Calculated properties

formula; space group; case; theory; remark; result; measured
rhombohedral Be3ZnTe4; R3m, #160; Al dopant on a Be site (AlBe) (site 1 of 3), substituted fraction x = 1/12; GGA-PBEsol; -; "calculated widest gap near the Fermi level 1.335 eV; calculated gap between filled and empty levels 0.000 eV"; -
trigonal MgCdZnO3; P3m1, #156; neutral missing Cd atom (VCd), supercell of 24 atoms; r2SCAN0+D4; -; "calculated widest gap near the Fermi level 2.063 eV; calculated gap between filled and empty levels 0.942 eV; net spin moment of the cell 2 μB; largest spin moment on one atom 0.413 μB"; -
Ga3PAs2; P3m1; neutral As vacancy (site 2 of 2), under +0.5% of biaxial strain in the (0001) plane ({111} on the underlying cubic axes), 24-atom cell; HSEsol; -; "calculated widest gap near the Fermi level 0.249 eV; calculated gap between filled and empty levels 0.000 eV"; -
GaAl2N3; R3; Fe substituting for Ga (site 1 of 2), 1 in 8; GGA-PBE; -; "calculated widest gap near the Fermi level 1.242 eV; calculated gap between filled and empty levels 1.242 eV"; GaAl2N3 (alloy, P63mc): band gap 4.87 eV (film, optical transmittance and reflectance)
zinc blende aluminum arsenide; -; -; PW91; -; "calculated widest gap near the Fermi level 1.507 eV; calculated gap between filled and empty levels 1.507 eV"; band gap 2.23 eV (4 K)
tetragonal thallium indium ditelluride; -; -; PBEsol0; -; "calculated widest gap near the Fermi level 1.783 eV; calculated gap between filled and empty levels 1.783 eV"; band gap 0.86 eV (indirect)
monoclinic Cd3Zn2S3Se2; Cm, #8; neutral missing S atom (VS) (next to 4 Cd), supercell of 30 atoms; r²SCAN; -; "calculated widest gap near the Fermi level 1.327 eV; calculated gap between filled and empty levels 1.327 eV"; -
Y3Au3Sb4; I-43d; Hg substituting for Au, 8.33% Hg; GGA-PBEsol; -; "calculated widest gap near the Fermi level 0.520 eV; calculated gap between filled and empty levels 0.000 eV"; -
orthorhombic antimony selenobromide (SbSeBr); Pnma, #62; -; PBE+D3(BJ); -; "calculated widest gap near the Fermi level 1.204 eV; calculated gap between filled and empty levels 1.204 eV"; band gap 1.84 eV (SbSI type)
hexagonal tungsten dioxide (WO2); P63/mmc, #194; neutral missing O atom (VO), supercell of 24 atoms; LDA; -; "calculated widest gap near the Fermi level 0.435 eV; calculated gap between filled and empty levels 0.435 eV"; -
monoclinic Ba4ICl7; Pm, #6; neutral H in an interstitial position (H(i)), supercell of 24 atoms; HSE06@PBE; doubtful; calculated widest gap near the Fermi level 2.804 eV; -
hexagonal PbFCl; P63/mmc, #194; -; LDA; -; "calculated widest gap near the Fermi level 3.289 eV; calculated gap between filled and empty levels 3.289 eV"; PbFCl (P4/nmm): band gap 5.2 eV (single crystal, reflection spectroscopy)
PbCaTi2O6; Pmm2; F substituting for O (site 2 of 4), 16.7% F; HSE03; -; "calculated widest gap near the Fermi level 2.548 eV; calculated gap between filled and empty levels 0.000 eV"; -
orthorhombic InAlO3; Imma, #74; -; GGA-PBE; -; "calculated widest gap near the Fermi level 1.745 eV; calculated gap between filled and empty levels 1.745 eV"; -
tetragonal cadmium chromium sulfide (CdCr2S4); I41/amd, #141; Ga dopant on a Cd site (GaCd), substituted fraction x = 1/4; HSE; doubtful: the moment doesn't fit the electron count, so bands are partly filled on this k-mesh; "calculated widest gap near the Fermi level 1.600 eV; calculated gap between filled and empty levels 0.000 eV; net spin moment of the cell 24.5 μB; largest spin moment on one atom 3.224 μB"; undoped CdCr2S4 (spinel, Fd-3m): optical gap 1.6 eV (300 K, approximate)
Ge6TeSe5; Cm; -; MS2; -; "calculated widest gap near the Fermi level 0.294 eV; calculated gap between filled and empty levels 0.294 eV"; -
monoclinic HfZrGe2O8; C2, #5; Sb dopant on a Ge site (SbGe) (site 2 of 2), substituted fraction x = 1/4; GGA-PBE; -; "calculated widest gap near the Fermi level 2.190 eV; calculated gap between filled and empty levels 0.000 eV"; -
double perovskite strontium copper tellurate; -; -; PBEsol+D3; -; "calculated widest gap near the Fermi level 0.421 eV; calculated gap between filled and empty levels 0.307 eV"; -
tetragonal MgCdS2; I-42d, #122; neutral missing Cd atom (VCd), supercell of 32 atoms; r²SCAN; doubtful: the cell, or its vacuum, may be too small for this result; "calculated widest gap near the Fermi level 1.686 eV; calculated gap between filled and empty levels 0.679 eV"; -
monoclinic Al3PSb2; Cm, #8; Zn dopant on an Al site (ZnAl) (next to 2 P and 2 Sb), substituted fraction x = 1/15; PBE+D3(BJ); -; "calculated widest gap near the Fermi level 0.907 eV; calculated gap between filled and empty levels 0.000 eV"; -
orthorhombic Ba2SrTi3O9; Pmm2, #25; -; PBE0; -; "calculated widest gap near the Fermi level 4.024 eV; calculated gap between filled and empty levels 4.024 eV"; -
trigonal Cu2GaInO4; P-3m1, #164; -; PW91; -; "calculated widest gap near the Fermi level 0.543 eV; calculated gap between filled and empty levels 0.543 eV"; -
monoclinic GeSi7; Cm, #8; Al dopant on a Si site (AlSi) (site 4 of 7), x_Al = 1.59%; GGA-PBEsol; -; "calculated widest gap near the Fermi level 0.387 eV; calculated gap between filled and empty levels 0.000 eV"; -
moissanite-6H (silicon carbide); -; N dopant on a C site (NC) (site 2 of 3), x_N = 4.17%; GGA-PBE; -; "calculated widest gap near the Fermi level 1.328 eV; calculated gap between filled and empty levels 0.000 eV"; undoped SiC (6H, P63mc): band gap 2.9 eV
CuAu-ordered Ga2PAs; -; -; GGA-PBE; -; "calculated widest gap near the Fermi level 1.174 eV; calculated gap between filled and empty levels 1.174 eV"; Ga2PAs (alloy, F-43m): band gap 2.0 eV (300 K)
tetragonal K2HgO2; I4/mmm, #139; -; HSE06@PBE; -; "calculated widest gap near the Fermi level 3.575 eV; calculated gap between filled and empty levels 3.575 eV"; -
trigonal GeSi2; P-3m1, #164; -1.2% in-plane biaxial strain, (0001)-oriented (pseudocubic {111}); GGA-PBEsol; -; "calculated widest gap near the Fermi level 0.211 eV; calculated gap between filled and empty levels 0.211 eV"; -
K2TaNbO6; Fm-3m; neutral O vacancy, 30-atom cell; GGA-PBE; doubtful: the moment doesn't fit the electron count, so bands are partly filled on this k-mesh; "calculated widest gap near the Fermi level 1.293 eV; calculated gap between filled and empty levels 0.000 eV"; undoped KTa0.5Nb0.5O3 (alloy): band gap 3.6 eV
In2SeS; P-6m2; neutral S interstitial, 32-atom cell; LDA; -; "calculated widest gap near the Fermi level 0.331 eV; calculated gap between filled and empty levels 0.331 eV"; -
trigonal Cd3Mg3SSe5; P3m1, #156; -; HSE03; -; "calculated widest gap near the Fermi level 1.876 eV; calculated gap between filled and empty levels 1.876 eV"; -
monoclinic GaAl5Sb6; Pm, #6; -; r2SCAN+D3(BJ); -; "calculated widest gap near the Fermi level 1.194 eV; calculated gap between filled and empty levels 1.194 eV"; -
orthorhombic SnGe2SiO8; Imm2, #44; neutral missing O atom (VO) (site 3 of 4), supercell of 36 atoms; HSE06@PBE; -; "calculated widest gap near the Fermi level 2.938 eV; calculated gap between filled and empty levels 2.938 eV"; -